Calculated properties

ThCaRb2O4 (P2/m) by r²SCAN -> volume 18.4 Å³/atom
SnHf2S3Se3 (P3m1) by r²SCAN -> calculated smallest direct gap 1.532 eV
La3Au3Bi2SbH3 (R3) by revTPSS (remark: doubtful: it includes the strain energy of another functional's geometry) -> formation energy -0.62 eV/atom
Zn3MgS2Se2 (Fmm2) by r²SCAN -> lowest optical phonon at the zone centre (negative if imaginary) 82.43 cm⁻¹, mean lattice thermal conductivity at 300 K 13.14 W/(m K), mean lattice thermal conductivity at 300 K with a single isotope of each element 13.75 W/(m K)
BaSr3O8 (Imm2) by PBEsol -> density 4.080 g/cm³, mean distance to the nearest neighbour 1.828 Å, lattice constant a 5.345 Å, lattice constant b 9.893 Å, lattice constant c 8.130 Å, mean distance from Sr to its 8 nearest neighbours 2.546 Å
Fe6Sn3SiGe2 (Immm) by r²SCAN -> longitudinal speed of sound in a polycrystal 4.885 km/s, transverse speed of sound in a polycrystal 1.731 km/s, elastic Debye temperature 248.6 K
NaAlSnTeSe3 (P1), at 4 GPa by r²SCAN -> calculated smallest direct gap 2.189 eV
ordered In0.5Ga0.5Sb (P-4m2) by r²SCAN (remark: without LO-TO splitting) -> highest zone-center phonon 212 cm-1
CoVSi (F-43m) by PBEsol -> elastic constant C44 118.2 GPa, Poisson's ratio (Hill average) 0.273, longitudinal speed of sound in a polycrystal 7.776 km/s, transverse speed of sound in a polycrystal 4.347 km/s, elastic Debye temperature 615.1 K
Cu2Sb-type AlMnGe (P4/nmm), +2% uniaxial strain along [001], other dimensions held by r²SCAN -> density of states within about 0.2 eV of the Fermi level 0.338 states/eV per atom, largest spin moment on one atom 2.692 μB, energy relative to the unstrained cell 4.807 meV/atom [measured: unstrained AlMnGe (P4/nmm): ordered moment 1.4 μB (powder, for Mn, neutron diffraction)]
MoNaCsCl6 (P312), -2.4% biaxial strain in the (0001) plane by r2SCAN+rVV10 -> largest spin moment on one atom 1.519 μB
SnPbIn2Rb2 (P4mm), +5.4% shear strain between [001] and [110] by MACE-MPA-0 (machine-learned potential) (remark: without LO-TO splitting) -> highest zone-center phonon 109 cm-1
BiNaSSe (R3m) by PET-OMAD-S (machine-learned potential) -> formation energy -0.75 eV/atom
Hg3Te2F2 (I213) by vdW-DF-cx -> volume 24.2 Å³/atom
Hg7Sn (Fm-3m) by MACE-MPA-0 (machine-learned potential) -> formation energy 0.04 eV/atom
InV3 (Pm-3n) by r²SCAN -> volume 15.1 Å³/atom
FeSi-type AlPd, +2.25% shear strain between [110] and [001] by r²SCAN (remark: without LO-TO splitting) -> highest zone-center phonon 344 cm-1
BaCa3Te4 (P4/mmm), at 2 GPa by PBEsol -> lowest optical phonon at the zone centre (negative if imaginary) 32.22 cm⁻¹
Al2MgSe4 (I-42m) by EV93 -> calculated band gap 2.70 eV
RbZnP (P63/mmc), on the lattice of KZnP by TM -> calculated band gap 0.94 eV
wurtzite-derived Mg2SbN3 by PBEsol (remark: without LO-TO splitting) -> highest zone-center phonon 723 cm-1
TaHf2S2Se4 (P3m1) by rSCAN -> density of states within about 0.2 eV of the Fermi level 0.276 states/eV per atom
MgInTi4C2 (P-6m2) by r²SCAN -> density 4.828 g/cm³, mean distance to the nearest neighbour 2.354 Å, lattice constant a 3.112 Å, lattice constant c 14.55 Å, mean distance from the Mg site to its 12 nearest neighbours 3.137 Å
Al4Co5Ge (P4/mmm), +1% uniaxial strain along [001], other dimensions held by r²SCAN (remark: doubtful: the run may have ended in a false, metastable or unconverged electronic or spin state; without LO-TO splitting) -> highest zone-center phonon 362 cm-1
BiCd2Ca2K4Sb3 (Fmm2) by HISS -> bulk modulus 22 GPa
Ca4Bi6O13 (Amm2) by MACE-MPA-0+D3(BJ) (machine-learned potential) -> lowest optical phonon at the zone centre (negative if imaginary) 50.80 cm⁻¹
Ba2Y2Ag2S2TeSe3 (Cm) by PBEsol -> mean electronic relative permittivity 7.917, long-wavelength refractive index (mean over directions) 2.814
NaBeAs (P4/nmm) by PET-OMat-S+D3(BJ) (machine-learned potential) -> volume 16.5 Å³/atom [measured: NaBeAs (P63/mmc): volume 18.85 Å³/atom (diffraction)]
Nb3Sb (Pm-3n), at 2 GPa by OFR2 -> volume 17.9 Å³/atom [measured: Nb3Sb (Pm-3n) at ambient pressure: volume 18.19 Å³/atom (diffraction)]
Ta2B (R3m) by MACE-MPA-0 (machine-learned potential) (remark: doubtful: it relaxed to a cell whose proportions differ from the given one's by over 8%) -> volume 14.2 Å³/atom [measured: Ta2B (I4/mcm): volume 13.56 Å³/atom (diffraction)]
Co2KAs2 (I4/mmm) by r²SCAN -> lowest optical phonon at the zone centre (negative if imaginary) 113.3 cm⁻¹, resistivity from phonons at 300 K (in the basal plane) 16.61 μΩ cm, resistivity from phonons at 300 K (along c) 116.0 μΩ cm, electron-phonon coupling constant λ 0.211, electrons' mean free path at 300 K 10.75 nm
NbZrSi (Ima2), on the lattice of ZrWSi by PBEsol -> density of states within about 0.2 eV of the Fermi level 0.564 states/eV per atom, Drude plasma energy (mean over directions) 3.954 eV, resistivity times mean free path, ρλ (mean over directions) 13.54 10⁻¹⁶ Ω m²